crystal  symmetry  case  method  remark  result  measured
BaSr2Ca3  P4/mmm  (110) surface, 6.5 Å film  HSE  doubtful: it includes the strain energy of another functional's geometry  surface energy 0.35 J m⁻²  -
MnIr$_2$Ni$_6$ intermetallic  P$\bar{1}$, No. 2  -  r2SCAN+rVV10  not the ground state; doubtful: it includes the strain energy of another functional's geometry  heat of formation -0.06 eV/atom  -
15R-SiC  -  iridium replacing silicon (Ir$_\text{Si}$) (site 2 of 5), 1/20 substitution  HSE  doubtful: the moment doesn't fit the electron count, so bands are partly filled on this k-mesh  theoretical width of the largest electronic gap close to E$_F$ 0.898 eV; theoretical E$_{LUMO}$ − E$_{HOMO}$ 0.000 eV; net spin magnetization integrated over the cell 0.750 μ_B; largest on-site spin moment 0.445 μ_B  undoped SiC (15R, R3m): band gap = 3.0 eV (indirect)
IrSF  -  lead replacing iridium (Pb$_\text{Ir}$) in a sheet, 1/12 substitution  GGA-PBEsol  doubtful  workfunction 5.26 eV  -
orthorhombic PtSi  Pnma, No. 62  -  r²SCAN  -  lattice parameter along the a axis 5.617 Å; b-axis lattice constant 3.605 Å; unit cell dimension c 5.958 Å  a = 5.595, b = 3.603, c = 5.932 Å (diffraction, on the paper's own axes)
niobium tin sulfide NbSn$_2$S$_6$  P$\bar{3}$1m, No. 162  -  rVV10  -  heat of formation -0.67 eV/atom  -
α′-Ag$_3$In  Pm$\bar{3}$m, No. 221  nickel replacing silver (Ni$_\text{Ag}$), 4.17% Ni doping  TM  doubtful  average DOS within approximately ±0.4 eV of the Fermi level 0.348 states/eV per atom  -
indium aluminum arsenide In$_3$AlAs$_4$  R$\bar{3}$m, No. 166  -  BEEF-vdW  -  average DOS within approximately ±0.4 eV of the Fermi level 0.479 states/eV per atom  -
copper tin bromide Cu$_2$SnBr$_6$  -  neutral tin-on-copper antisite defect (Sn$_\text{Cu}$) in a sheet, simulation box of 36 atoms  GGA-PBEsol  doubtful  net spin magnetization integrated over the cell 0.430 μ_B; largest on-site spin moment 0.030 μ_B  -
SnGeSi$_{10}$  Pmm2, No. 25  bismuth replacing tin (Bi$_\text{Sn}$), 1/4 substitution  r²SCAN  -  theoretical width of the largest electronic gap close to E$_F$ 0.425 eV; theoretical E$_{LUMO}$ − E$_{HOMO}$ 0.000 eV  -
YSbS$_3$  P2$_1$/m, No. 11  -  HSE  -  shortest interatomic distance d$_{min}$ 2.487 Å  -
Fr4RbBr5  Immm  (100) surface, 10.2 Å film  r²SCAN  -  E$_{vac}$ − E$_{VBM}$ 5.51 eV  -